{"compound": "HfGeO4", "space_group": "Cmmm", "system": "(100) surface, 16.5 Å film", "method": "PW91", "electron affinity χ [eV]": 6.96}
{"compound": "cubic PbGe", "space_group": "F-43m", "system": "bismuth substituting for lead, doped with 25% bismuth", "method": "PBE", "density of states N(E) averaged over approximately EF ± 0.4 eV [states/eV per atom]": 0.285}
{"compound": "InTaS2Se2", "space_group": "P21/c", "method": "PBEsol", "a-axis lattice constant [Å]": 6.306, "unit-cell parameter b [Å]": 6.344, "c-axis lattice parameter [Å]": 6.376, "β angle of the conventional unit cell [degrees]": 95.85}
{"compound": "rhombohedral Ga2SeS", "space_group": "R3m", "system": "free-standing 2D crystal, thickness of 3 layers", "method": "PBE+D3(BJ)", "remark": "doubtful", "electron affinity χ [eV]": 3.85}
{"compound": "rhombohedral In3Al2As5", "space_group": "R3m", "method": "HSE06", "computed max. energy gap near EF [eV]": 1.026, "computed energy gap between occupied and unoccupied states [eV]": 1.026}
{"compound": "cubic Sr4Al6O13", "space_group": "I-43m", "method": "SevenNet-l3i5 (machine-learned potential)", "average volume per atom [Å^3/atom]": 16.7}
{"compound": "Y2AlSnSi2", "space_group": "C2/m", "system": "(010) surface, 6.2 Å film", "method": "revPBE", "work function φ [eV]": 3.36}
{"compound": "Ca2CuO2Cl2", "space_group": "I4/mmm", "system": "(100) surface, 5.7 Å film", "method": "PBEsol", "density of states N(E) averaged over approximately EF ± 0.2 eV [states/eV per atom]": 0.267}
{"compound": "trigonal Ga6N5P", "space_group": "P3m1", "system": "oxygen substituting for nitrogen (site 3 of 5), doped with 6.67% oxygen", "method": "r²SCAN", "density of states N(E) averaged over approximately EF ± 0.4 eV [states/eV per atom]": 0.080}
{"compound": "orthorhombic WMoO6", "space_group": "Pmn21", "system": "free-standing 2D crystal, thickness of 2 layers", "method": "rev-vdW-DF2", "ionisation energy [eV]": 9.02}
{"compound": "HfTiN2Cl2", "space_group": "P21/m", "system": "sheet, 1 layer", "method": "PBE+D3(BJ)", "cleaving energy [J/m2]": 0.25}
{"compound": "orthorhombic AgGaBr4", "space_group": "Cmcm", "method": "MACE-MPA-0+D3(BJ) (machine-learned potential)", "highest zone-center phonon frequency of the computed cell [cm-1]": 261.1}
{"compound": "NaCl-type LiH", "method": "vdW-DF-cx", "average volume per atom [Å^3/atom]": 8.3, "measured": "volume 8.45 Å³/atom (diffraction)"}
{"compound": "rhombohedral Hf3Zr2N5", "space_group": "R-3m", "system": "neutral vacancy on the nitrogen sublattice (site 2 of 3), supercell size: 30 atoms", "method": "r2SCAN+SOC", "density of states N(E) averaged over approximately EF ± 0.4 eV [states/eV per atom]": 0.325}
{"compound": "AgCuS", "space_group": "Cmcm", "system": "(010) surface, 6.8 Å film", "method": "PBE", "γ_surf [J/m2]": 0.25}
{"compound": "tetragonal In2GaAlP4", "space_group": "I-4", "system": "neutral indium-on-aluminum antisite, supercell size: 32 atoms", "method": "r2SCAN+D3(BJ)", "computed max. energy gap near EF [eV]": 1.898, "computed energy gap between occupied and unoccupied states [eV]": 1.898, "measured": "undoped Al0.25Ga0.25In0.5P (alloy, F-43m): band gap 2.25 eV (disordered alloy, at direct-indirect crossover composition)"}
{"compound": "triclinic Zr2Ta5C7", "space_group": "P-1", "system": "neutral zirconium-on-tantalum antisite (site 3 of 3), 28 atoms per supercell, pure elements as reference", "method": "r²SCAN", "E_f [eV]": -0.63}
{"compound": "FePd", "space_group": "R-3m", "system": "(11-20) surface, 5.4 Å film", "method": "PBEsol", "mean nearest-neighbour distance [Å]": 2.488, "slab thickness between the outermost nuclei [Å]": 4.030, "shortest nearest-neighbor distance [Å]": 2.409}
{"compound": "ZrTaC2", "space_group": "R-3m", "method": "PBEsol", "heat of formation [eV/atom]": -0.86}
{"compound": "LiOH", "system": "neutral O vacancy in a sheet, 24-atom cell", "method": "r²SCAN", "computed max. energy gap near EF [eV]": 4.028, "computed energy gap between occupied and unoccupied states [eV]": 4.028}
{"compound": "monoclinic TiSnSe4", "space_group": "C2/m", "system": "free-standing 2D crystal, thickness of 2 layers", "method": "r2SCAN+rVV10", "density of states N(E) averaged over approximately EF ± 0.2 eV [states/eV per atom]": 0.203}
{"compound": "rhombohedral In2Ga2AlSb5(11-20) surface", "space_group": "R3m", "system": "4.5-Å-thick slab", "method": "r²SCAN", "γ_surf [J/m2]": 0.41}
{"compound": "rhombohedral CaCN2", "space_group": "R-3m", "system": "neutral copper interstitial defect, 32 atoms per supercell, pure elements as reference", "method": "PET-OMat-S (machine-learned potential)", "E_f [eV]": 2.91}
{"compound": "tetragonal NbTaC2(110) surface", "space_group": "P4/mmm", "system": "4.4-Å-thick slab", "method": "PBE", "work function φ [eV]": 3.46}